Simulation summary

Task: estimate the rev-vdW-DF2 result for W2SSeTe2 (P3m1, no. 156).
Answer: formation enthalpy -0.35 eV per atom

Q: What does GFN1-xTB (tight binding) give for GaAl3As4 (Amm2) (-3% uniaxial strain along [100])?
A: The strain energy is 5.329 meV per atom and the stress along the uniaxial loading direction (positive for tension) is -2.639 GPa.

Q: What does GGA-PBE give for the lithium manganese cobalt phosphide Li2MnCoP2 (P-4m2, no. 115) (-0.5% biaxial strain parallel to (001))?
A: The theoretical band gap is 0.00 eV.

Q: What does HSE06@PBE give for Ruddlesden-Popper Ba2SnO4 (-1.5% biaxial strain parallel to (001))?
A: The theoretical Eg (direct) is 4.782 eV.

Task: estimate the r²SCAN result for Hg3S2Se (Cm, no. 8).
Answer: volume 27.3 A^3/atom

Q: What does r²SCAN give for a two-dimensional (2D) nanosheet of Mo2S3Se (uniaxially strained by +1.5% along a shortest lattice vector, transverse dimensions unchanged)?
A: The average electron effective mass is 0.43 m0.

Q: What does rev-vdW-DF2 give for SnGe3Se4 (Cm) (+4.5% shear strain between [001] and [010])?
A: The theoretical Eg (direct) is 0.314 eV.

Q: What does GGA-PBEsol give for NbMnCoAl (F-43m)?
A: The G_VRH is 117.8 GPa, the isotropic Young's modulus in the Voigt–Reuss–Hill (VRH) scheme is 299.9 GPa, the elastic stiffness constant C11 is 379.5 GPa, the elastic stiffness constant C12 is 140.1 GPa and the elastic stiffness constant C44 is 116.5 GPa.

Task: estimate the GGA-PBE result for intermetallic TaAl (P4/mmm, no. 123) (remark: without LO-TO splitting).
Answer: highest optical phonon frequency at Γ 294 cm⁻¹

Task: estimate the GGA-PBE result for α-CuAlCl4 (remark: without LO-TO splitting).
Answer: highest optical phonon frequency at Γ 486 cm⁻¹

Task: estimate the PET-MAD-S 1.6 (machine-learned potential) result for LiPtIn2 (Fm-3m).
Answer: formation enthalpy -0.59 eV per atom

Q: What does GGA-PBE give for the copper indium oxide CuInO2 (P4mm, no. 99) (at 4 gigapascals)?
A: The mean density of states in a window of roughly ±0.2 eV centred on EF is 0.303 states/eV per atom and the average Fermi velocity is 5.543 10⁵ m/s.

Task: estimate the GGA-PBEsol result for Cd3ZnSe2Te2 (P3m1, no. 156) (-4.5% uniaxial deformation along [0001]).
Answer: min. optical phonon freq. at Γ (imag. as negative) 18.16 cm⁻¹

Q: What does GGA-PBE give for intermetallic MnRuPt3Ni3 (P4mm, no. 99) (+3% biaxial strain in (001), no Poisson relaxation)?
A: The magnetic moment is 1.06 μB/atom.

Task: estimate the r²SCAN result for intermetallic ZrTa (Pm-3m, no. 221).
Answer: volume 20.2 A^3/atom

Q: What does PBE+D3(BJ) give for BiSbTe3 (R3m, no. 160) (-0.75% biaxial strain parallel to (0001))?
A: The strain energy is 0.783 meV per atom and the average in-plane stress (tensile positive) is -0.515 GPa.

Q: What does SevenNet-l3i5 (machine-learned potential) give for delta′-NbN (P63/mmc)?
A: The volume is 11.0 A^3/atom.
In the lab, it shows a volume of 10.55 Å³/atom (diffraction).

Task: estimate the rigid-ion Morse (force field) result for the magnesium zinc oxide MgZnO2 (P-4m2, no. 115) (-2.4% biaxial strain parallel to (110)).
Answer: strain energy 3.454 meV per atom and average in-plane stress (tensile positive) -2.061 GPa

Task: estimate the B3LYP result for Ruddlesden-Popper Sr2SnO4 (I4/mmm).
Answer: theoretical Eg (direct) 5.272 eV
In experiments on Sr2SnO4 (Cmce), the optical gap is 4.6 eV (roughly, at an unstated temperature, by optical absorption).

Q: What does rVV10 give for the nickel cobalt silicide NiCoSi (Pnma, no. 62)?
A: The formation enthalpy is -0.42 eV per atom.

Q: What does GGA-PBE give for CsPbClBr2 (P4/mmm) (-1.5% uniaxial strain along [100])?
A: The unit cell dimension c is 12.05 angstrom, the ρ_calc is 4.327 g cm⁻³, the average nearest-neighbor distance ⟨dNN⟩ is 3.163 angstrom, the shortest bond length from Br to its first coordination sphere is 2.894 angstrom, the distance from bromine to the furthest atom in its first coordination sphere is 3.035 angstrom and the average transverse strain is 0.212 %.

Task: estimate the AM05 result for CO2 (P6222, no. 180) (at 6 gigapascals).
Answer: average electron effective mass 1.14 m0

Task: estimate the PBE+U result for EuGa2Al2O7 (C2/c).
Answer: formation enthalpy -2.95 eV per atom

Q: What does PET-OMat-S (machine-learned potential) give for GaAlNP (Pm, no. 6) ([010], [100] shear strain component = +6.75%)?
A: The strain energy is 11.57 meV per atom and the shear stress is 3.485 GPa.

Task: estimate the DFT-LDA result for the magnesium zinc oxide Mg3ZnO4 (Pm-3m, no. 221) (remark: doubtful: it includes the strain energy of another functional's geometry).
Answer: formation enthalpy -2.80 eV per atom

Q: What does PET-OMat-S (machine-learned potential) give for the magnesium tin sulfide Mg2SnS3 (P-3m1, no. 164) (remark: without LO-TO splitting)?
A: The highest optical phonon frequency at Γ is 338 cm⁻¹.

Q: What does r²SCAN give for pyrite-type MgTe2 (-1.5% biaxial strain parallel to (111))?
A: The strain energy is 3.816 meV per atom and the average in-plane stress (tensile positive) is -1.388 GPa.

Q: What does PET-OMat-S (machine-learned potential) give for Ag6TeSe5 (P3m1, no. 156) (-0.75% uniaxial deformation along [0001])?
A: The strain energy is 0.328 meV per atom and the stress along the uniaxial loading direction (positive for tension) is -0.509 GPa.

Q: What does PBE+U give for the sodium magnesium iron fluoride NaMgFeF6 (P-31c, no. 163)?
A: The volume is 12.1 A^3/atom.

Q: What does PBEsol+D3(BJ) give for Zn4SeS3 (P-43m)?
A: The average electron effective mass is 0.15 m0.

Q: What does r²SCAN give for intermetallic AuAgHg2 (Fm-3m, no. 225) (remark: doubtful: it includes the strain energy of another functional's geometry)?
A: The formation enthalpy is 0.05 eV per atom.

Task: estimate the GGA-PBEsol result for the tin germanide SnGe (F-43m, no. 216) (at 2 gigapascals) (remark: without LO-TO splitting).
Answer: highest optical phonon frequency at Γ 240 cm⁻¹